First-principles data

Within GGA-PBE, a 2D form of ordered HfTe₁.₅S₁.₅ is found to have a lattice parameter a of 3.760 Å, a length of lattice vector b of 5.458 Å and a vertical distance between the top and bottom atoms of 6.822 Å.
Within LDA, the ordered Mg₀.₅Zn₀.₅O (010) surface (Cm) (6.5 Å thick film) is found to have a computed Eg^dir of 2.272 eV. Experiment gives Mg0.5Zn0.5O (alloy, P63mc) a band gap of 4.5 eV (film).
Within LDA, a neutral Al vacancy (site 1 of 2) in InAlP2 (P3m1) (32-atom cell) (remark: doubtful: the moment doesn't fit the electron count, so bands are partly filled on this k-mesh) is found to have a total spin magnetic moment of the cell of 1.223 μB and a max. atomic spin moment ms of 0.434 μB.
A (010)-oriented surface of ditantalum pentoxide (Ta₂O₅) (Cmmm) (19.5 Å thick film) was studied in WC (remark: doubtful: it includes the strain energy of another functional's geometry), where its surface energy σ equals 0.73 J m⁻².
A (111)-oriented surface of cuprite (red copper oxide) (7.3 Å thick film) was studied in GGA-PBEsol, where its VBM depth below vacuum equals 4.91 eV. Experimentally, it has an ionisation energy of 5.78 eV ((111) face, 90 K, 6 eV laser photoemission).
A (112̄0) surface slab of ordered Sc₀.₅Al₀.₅N (slab thickness ca. 8 Å, Miller indices {110} referred to the underlying cubic lattice) was studied in GGA-PBE, where its VBM depth below vacuum equals 3.66 eV.
Within r²SCAN, the (010) surface of TaVO5 (P21/m) (3.7 Å film) is found to have a surface energy σ of 0.60 J m⁻².
Within r²SCAN, Sc₂Lu₅LaO₁₂ (Cm) is found to have a ΔEf of -3.80 eV atom⁻¹.